1. iron arsenide FeAs<sub>2</sub> (space group Pnnm, orthorhombic): GGA-PBE volume per atom 15.3 Å³/atom; vs lab value: volume = 15.19 Å³/atom (diffraction)
2. quaternary Heusler MnCoNiSn: GGA-PBE volume per atom 13.8 Å³/atom
3. Pt<sub>2</sub>Ni<sub>6</sub>GeSi<sub>3</sub> (space group Pm, monoclinic): GGA-PBEsol volume per atom 11.9 Å³/atom
4. Ta3Nb3C2N4 (space group Cm), at 5 GPa: r²SCAN volume per atom 10.6 Å³/atom
5. Al<sub>2</sub>AsSb (space group Pmn2<sub>1</sub>, orthorhombic), -3% uniaxial strain parallel to [010]: GGA-PBEsol maximum first-shell bond length around antimony 2.641 Å, average lateral strain 0.774 %
6. SnWO5 (space group Pmn21), +1.5% uniaxial strain along [100]: GGA-PBEsol calculated VBM–CBM gap 0.71 eV
7. SbP<sub>4</sub>TaO<sub>10</sub> (space group Pc, monoclinic): MACE-MPA-0 (machine-learned potential) volume per atom 15.3 Å³/atom
8. gallium aluminum nitride Ga<sub>3</sub>Al<sub>2</sub>N<sub>5</sub> (space group R3m, rhombohedral), (0001) biaxial strain, ε = +1.5%: PET-OMat-S (machine-learned potential) energy difference ΔE with respect to the unstrained lattice 6.645 meV per atom, average in-plane stress (σ<sub>xx</sub> + σ<sub>yy</sub>)/2 (tensile > 0) 6.123 GPa
9. tungsten molybdenum sulfide W<sub>2</sub>MoS<sub>9</sub> (space group Cmmm, orthorhombic): PET-OMAD-S (machine-learned potential) shear modulus (VRH average) 35.12 GPa, Hill Young's modulus E<sub>H</sub> 90.93 GPa
10. Hf3ZrN4 (space group Cmmm), +0.75% biaxial strain in the (001) plane: MACE-MPA-0 (machine-learned potential) volume per atom 11.9 Å³/atom
11. In<sub>2</sub>Ga<sub>4</sub>PAs<sub>5</sub> (space group Pm, monoclinic), (001) biaxial strain, ε = +1.6%: PET-MAD-S 1.6 (machine-learned potential) volume per atom 24.8 Å³/atom
12. SnSi<sub>2</sub>O<sub>6</sub> (space group C2, monoclinic): rSCAN calculated VBM–CBM gap 3.99 eV
13. Sr2TiHfO6 (space group P4/mmm): GGA-PBE unit-cell parameter a 4.055 Å, c lattice constant 8.043 Å, density ρ 6.248 g/cc, mean NN distance 2.149 Å, shortest Sr–neighbor distance in the first coordination shell 2.785 Å, maximum first-shell bond length around strontium 2.928 Å
14. Co-Ni-Al compound Co<sub>2</sub>Ni<sub>5</sub>Al<sub>7</sub> (space group P2/m, monoclinic), (010) biaxial strain, ε = +2.4%: MACE-MPA-0 (machine-learned potential) energy difference ΔE with respect to the unstrained lattice 8.464 meV per atom, average in-plane stress (σ<sub>xx</sub> + σ<sub>yy</sub>)/2 (tensile > 0) 4.740 GPa
15. Zn6SeTe5 (space group P3m1), +2% uniaxial strain along [1-100]: r²SCAN hole effective mass (harmonic mean over directions) 0.288 mₑ
16. Cs4PbI6 (space group R-3c): HSE06@PBE calculated minimum direct band gap 4.212 eV; vs lab value: optical gap = 3.38 eV (optical absorption)